With rev-vdW-DF2, we obtain for a two-dimensional crystal of trigonal Mg2H2O3 [P-3m1] (2-layer-thick film) a cleavage energy of 0.39 J m⁻².
With DFT (PBEsol), we obtain for S replacing Se in α-cadmium indium selenide (1 out of 16) a substitutional energy of -0.08 eV.
Calculations on tetragonal SnSi2(100) surface [I-4m2] (6.1 Å thick hydrogen-passivated film) with DFT-LDA yield a VBM depth below vacuum of 4.71 eV.
With DFT (PBE), we obtain for a neutral Li interstitial in tetragonal Si2CGe [P-4m2] (supercell size: 32 atoms) a DOS within ~0.4 eV of E_F of 0.187 states/eV per atom.
Calculations on neutral interstitial Cu in chalcopyrite copper aluminum selenide (supercell size: 32 atoms) with PBE+D3(BJ) yield a calculated max. energy gap near E_F of 0.882 eV and a calculated energy gap between occupied and unoccupied states of 0.000 eV. In experiments on undoped CuAlSe2 (I-42d), the band gap is 2.5 eV (optical absorption and thermoreflectance).
Calculations on Mg5In [P-62m] with DFT (PBE) yield a unit-cell edge length a of 5.556 Å, a length of lattice vector c of 5.153 Å, a density of 2.848 g/cm^3, a mean NN distance of 3.173 Å and a shortest nearest-neighbor distance of 3.173 Å.
With DFT (PBEsol), we obtain for a thin film exposing the (101) face of CuAl2 (≈8 Å thick, Cu → Rh substitution at the outermost Cu sites) a vacuum work function of 4.72 eV.
With DFT (PBE), we obtain for a neutral B interstitial in YAl2 [Fd-3m] (24-atom cell) a DOS within ~0.4 eV of E_F of 0.420 states/eV per atom.
Calculations on a sheet of WTiTe2Se2 with DFT (PBEsol) yield a formation energy from the elements of -0.51 eV/atom.
With MACE-MPA-0+D3(BJ) (machine-learned potential), we obtain for a sheet of Bi4AsTe4Cl [C2/m] (2 layers) a cleavage energy of 0.43 J m⁻².
With SevenNet-l3i5 (machine-learned potential), we obtain for the (100) surface of RbAuS [Cmcm] (13.2 Å film) a surface energy σ of 0.12 J m⁻².
With DFT (PBE), we obtain for a neutral Cd-site vacancy (site 1 of 3) in trigonal ordered Mg0.5Cd0.5 [P3m1] (supercell size: 24 atoms) a DOS within ~0.4 eV of E_F of 0.410 states/eV per atom.
Calculations on hexagonal Co2NiSiGe(11-20) surface [P-6m2] (film thickness 3.8 Å) with DFT (PBE) yield a DOS within ~0.2 eV of E_F of 1.016 states/eV per atom.
With DFT (PBEsol), we obtain for F substituting for O (6-fold site) in hexagonal La2O3 [P-3m1] (under -1% of biaxial strain in the (0001) plane, 5.56% F) a unit-cell edge length a of 3.866 Å, a length of lattice vector c of 6.138 Å, an average distance from the dopant site to its 6 nearest neighbors of 2.787 Å and a ΔV/V (per-atom volumes) of 0.108 %.
Calculations on Al2PAs [R3m] (under -1% of biaxial strain in the (0001) plane ({111} on the underlying cubic axes)) with HSE06 hybrid DFT yield a calculated max. energy gap near E_F of 1.953 eV and a calculated energy gap between occupied and unoccupied states of 1.953 eV.
With DFT (PBEsol), we obtain for hexagonal Ga3CoZn2Hf3 [P-6] a density of 10.81 g/cm^3, a mean NN distance of 2.541 Å, a unit-cell edge length a of 6.632 Å, a length of lattice vector c of 3.767 Å, an average distance from Co to its 9 nearest neighbors of 2.588 Å and an average distance from Zn to its 9 nearest neighbors of 2.677 Å.
Calculations on diamond cubic elemental silicon with r2SCAN meta-GGA yield a calculated direct gap E_g,dir of 2.738 eV. Experimentally, it has a smallest direct gap of 3.4 eV (300 K).
With HSE06 hybrid DFT, we obtain for a two-dimensional crystal of rhombohedral Sn2GeSe6 [R-3] (2-layer-thick film) a calculated energy gap of 0.97 eV.
With HSE06 hybrid DFT, we obtain for the (001) surface plane of sylvite (muriate of potash) (film thickness 6.2 Å) a calculated energy gap of 6.15 eV. In experiments on bulk KCl (Fm-3m), the band gap is 8.1 eV (threshold of recombination-luminescence excitation).
With r2SCAN meta-GGA, we obtain for monoclinic ZnNa6Ge2(010) surface [C2/m] (film thickness 5.2 Å) a mean NN distance of 2.689 Å, a geometric slab thickness excluding atomic radii of 3.130 Å and a shortest nearest-neighbor distance of 2.360 Å.
Calculations on a two-dimensional crystal of Hf3Se2S4 with revPBE yield an EA of 4.90 eV.
Calculations on trigonal ordered Cd0.5Zn0.5O(11-20) surface [P3m1] (film thickness 8.4 Å) with DFT (PBEsol) yield a mean NN distance of 1.980 Å, a geometric slab thickness excluding atomic radii of 7.155 Å and a shortest nearest-neighbor distance of 1.863 Å.
With r2SCAN+rVV10, we obtain for Ru substituting for Co (site 2 of 2) in Co3NiSi8 [Fmmm] (1 in 6) (remark: doubtful: it includes the strain energy of another functional's geometry) a substitutional energy of 0.69 eV.
Calculations on tetragonal Ti2HfN3(110) surface [I4/mmm] (film thickness 4.3 Å) with DFT (PBEsol) yield a mean NN distance of 2.073 Å, a geometric slab thickness excluding atomic radii of 2.289 Å and a shortest nearest-neighbor distance of 2.059 Å.